DFT results

Formula; Space group; System; Functional; Remark; Result
Tb-Nb-Sn compound TbNb₆Sn₆; #191; (0001) surface plane; RPBE; -; "adsorption energy of H by RPBE -0.91 eV; adsorption energy of OH by RPBE -1.478 eV; adsorption energy of H less that of OH by RPBE 0.57 eV"
Ba5Ga6O14; Cmc21; -; a learned potential, on slabs that it relaxed and DFT didn't; -; "mean surface energy of the equilibrium shape, from slabs that a learned potential relaxed and DFT didn't 0.92 J/m²; share of the equilibrium shape on its main form of face, from slabs that a learned potential relaxed and DFT didn't 61 %; flatness of the equilibrium shape, from slabs that a learned potential relaxed and DFT didn't 1; elongation of the equilibrium shape, from slabs that a learned potential relaxed and DFT didn't 1.01; sphericity of the equilibrium shape, from slabs that a learned potential relaxed and DFT didn't 0.926"
Sr₂La₂O₅ (strontium lanthanum oxide); #64; -; an estimate of Ce³⁺'s light (PBEsol ΔSCF and a learned potential's force constants, scaled to measurement); -; estimated energy of Ce³⁺'s 5d-4f emission 2.31 eV
La-Ir-Al compound La₂Ir₃Al₅; #72; (010) surface plane; RPBE; on (010), O next to Al and La, H to Ir; energy of H2O's fragments side by side in RPBE -1.78 eV
Mg3Rh5B2; P4/mbm; -; r²SCAN; -; volume 13 Å³/atom
Sr2PtAgSn2; Pmc21; -; r2SCAN+rVV10; -; bulk modulus 65 GPa
ordered Ga₁.₅Al₀.₅O₃; #148; -; DD-RSH-CAM with spin-orbit coupling; -; calculated excess of the least direct gap over the band gap by DD-RSH-CAM 0.12 eV
In₂TeSe₂; #109; -; r²SCAN; -; "density 4.84 g/cm³; energy above competing phases -7 meV/atom; cohesive energy 3.04 eV/atom"